Calculated properties

Within PET-OMat-S (machine-learned potential), Cd2Hg2SeTe3 (Pmm2) (remark: without LO-TO splitting) is found to have a top zone-centre optical mode of 150 cm-1.

TaB (Cmcm) (+4.5% shear strain between [100] and [010]) was studied in MACE-MPA-0 (machine-learned potential) (remark: without LO-TO splitting), where its top zone-centre optical mode equals 593 cm-1.

Sc₆TaVO₂ (Fm3̄m, #225) was studied in DFT (r2SCAN) (remark: without LO-TO splitting), where its top zone-centre optical mode equals 394 cm-1.

Ga₂BP₃ (Cmc2₁, #36) (+0.75% axial strain in the [010] direction) was studied in DFT (PBEsol) (remark: without LO-TO splitting), where its top zone-centre optical mode equals 697 cm-1.

Within HSE03, HfPdCuIn (F-43m) (+3% biaxial strain in the (110) plane) (remark: without LO-TO splitting) is found to have a top zone-centre optical mode of 163 cm-1.

BaCu₃Si (R3m, #160) was studied in PET-MAD-S 1.6 (machine-learned potential) (remark: doubtful: the cell isn't fully relaxed; without LO-TO splitting), where its top zone-centre optical mode equals 329 cm-1.

When unstrained P (orthorhombic A17 black phosphorus, Cmce) is measured, the highest zone-centre phonon is 467 cm⁻¹ (Raman). Within r2SCAN+D3(BJ), orthorhombic black P (+1.5% [100]/[001] shear strain) (remark: without LO-TO splitting) is found to have a top zone-centre optical mode of 481 cm-1.

HfRuI₆ (P3̄1m, #162) (under biaxial strain of +1.5% in the (0001) plane, other dimensions fixed) was studied in PET-MAD-S 1.6+D3(BJ) (machine-learned potential) (remark: without LO-TO splitting), where its top zone-centre optical mode equals 195 cm-1.

Within DFT (r2SCAN), RaAlInTe₄ (I222, #23) (remark: without LO-TO splitting) is found to have a top zone-centre optical mode of 309 cm-1.

Be₂CdZn₂S₅ (R3m, #160) ((112̄0) biaxial strain, ε = +2%) was studied in DFT (PBEsol) (remark: without LO-TO splitting), where its top zone-centre optical mode equals 604 cm-1.

Within r2SCAN+rVV10, Ta₂WSnSe₈ (P3m1, #156) (remark: without LO-TO splitting) is found to have a top zone-centre optical mode of 285 cm-1.

CsO₄Br (F4̄3m, #216) was studied in SevenNet-l3i5 (machine-learned potential) (remark: without LO-TO splitting), where its top zone-centre optical mode equals 833 cm-1.

Within DFT (r2SCAN), RbK₂LaCl₆ (R3, #146) (+3% axial strain in the [0001] direction) (remark: without LO-TO splitting) is found to have a top zone-centre optical mode of 241 cm-1.

Sr6AlFeO2 (Fm-3m) (-1.5% uniaxial strain along [111], other dimensions held) was studied in DFT (PBEsol) (remark: without LO-TO splitting), where its top zone-centre optical mode equals 310 cm-1.

InAlS₃ (R3c, #161) was studied in PET-OMAD-S (machine-learned potential) (remark: without LO-TO splitting), where its top zone-centre optical mode equals 366 cm-1.

BiP₅ (Cm, #8) was studied in rev-vdW-DF2 (remark: without LO-TO splitting), where its top zone-centre optical mode equals 423 cm-1.

Within DFT (r2SCAN), V2TaSn (Cmcm) (-0.75% biaxial strain in the (001) plane) (remark: without LO-TO splitting) is found to have a top zone-centre optical mode of 295 cm-1.

InAl₃Ga₃P₄Sb₃ (Cm, #8) (under biaxial strain of +3% in the (001) plane, other dimensions fixed) was studied in hybrid DFT (HSE06) (remark: without LO-TO splitting), where its top zone-centre optical mode equals 393 cm-1.

Within DFT (PBEsol), Cs₂TiF₆ (P3̄m1, #164) (remark: without LO-TO splitting) is found to have a top zone-centre optical mode of 579 cm-1.

Experiment gives unstrained Sb (rhombohedral beta-antimony, R-3m) a highest zone-centre phonon of 150.1 cm⁻¹ (Raman microscopy). rhombohedral Sb (R3̄m, #166) ((112̄0) biaxial strain, ε = -1%) was studied in DFT (PBEsol) (remark: without LO-TO splitting), where its top zone-centre optical mode equals 138 cm-1.

Within PET-OMAD-S+D3(BJ) (machine-learned potential), NaTlCaS2 (C2/m) (remark: without LO-TO splitting) is found to have a top zone-centre optical mode of 259 cm-1.

Within DFT (r2SCAN), CsScTe2 (P63/mmc) (remark: without LO-TO splitting) is found to have a top zone-centre optical mode of 244 cm-1.

Pd₄CuGaAs (P4/mmm, #123) was studied in hybrid DFT (HSE06) (remark: without LO-TO splitting), where its top zone-centre optical mode equals 223 cm-1.

AlBN₂ (Pmc2₁, #26) was studied in DFT (PBEsol) (remark: without LO-TO splitting), where its top zone-centre optical mode equals 1008 cm-1.